At the GGA-PBE level, monoclinic Ba1 Li1 Nb1 O4 [Cc, #9] shows a mass per unit volume of 4.24 g/cm³, an energy above the lowest-energy combination of other phases of 22 meV atom⁻¹ and an E$_{coh}$ per atom of 6.01 eV/atom.
At the GGA-PBE level, tetragonal antiperovskite Mn$_3$GeN [I4/mcm, #140] shows a formation energy per atom of -0.26 eV/atom.
According to GGA-PBE, trigonal Co1 Fe1 Si1 [P-3m1, #164] has a net spin moment of 0.97 μB/atom.
According to an optimally tuned hybrid (PBE-based), rhombohedral ordered TlBr$_{0.5}$Cl$_{0.5}$ [R-3m, #166] has a tuned short-range Hartree–Fock exchange fraction of 38.2 % and a Wannier spread Ω of the orbital used for tuning of 4.08 Å².
According to r2SCAN+rVV10, cubic Nb1 Os1 Sb1 [F-43m, #216] has a mass per unit volume of 11.37 g/cm³, an energy above the lowest-energy combination of other phases of -121 meV atom⁻¹ and an E$_{coh}$ per atom of 6.43 eV/atom.
At the r2SCAN+rVV10 level, Ho2CdS4 [Fd-3m] shows a cell volume per atom of 24.7 Å³ per atom.
According to r²SCAN, Al(HF2)F2 [C2/m] has a formation energy per atom of -3.10 eV/atom.
According to r2SCAN+rVV10, triclinic Nb1 O6 Re1 [P-1, #2] has a net spin moment of 0.00 μB/atom.
At the r²SCAN level, hexagonal Be2 Hf1 [P6/mmm, #191] (spin polarisation off) shows a formation energy per atom of -0.20 eV/atom.
At the r²SCAN level, orthorhombic P1 Pd3 [Pnma, #62] shows a −ΔE for reaction with S(s) of 0.46 eV/atom.
At the r²SCAN level, orthorhombic Be1 H4 Li2 [Pnma, #62] shows a cell volume per atom of 8.2 Å³ per atom. Measurements on Be1 H4 Li2 (P21/c) find a volume of 8.76 Å³/atom (293 K, diffraction).
At the GGA-PBEsol level, hexagonal Co1 Te1 [P6$_3$/mmc, #194] shows a formation energy per atom of -0.11 eV/atom. When it is measured, the formation enthalpy is -38 kJ/mol, or -0.197 eV/atom (298 K).